Computed values

Formula & Space group & Method & Result & experiment \\
\hline
YZr$_{3}$Zn$_{4}$ & R$\bar{3}$m & DFT (r2SCAN) & worst-axis ρ$_{0λ}$ 22.9 ×10⁻¹⁶ Ω m² & - \\
CoPt$_{3}$ & Cmmm & DFT (r2SCAN) & net spin moment 0.8 μB/atom & Co0.25Pt0.75 (Pm-3m): saturation moment per atom = 0.61 μB \\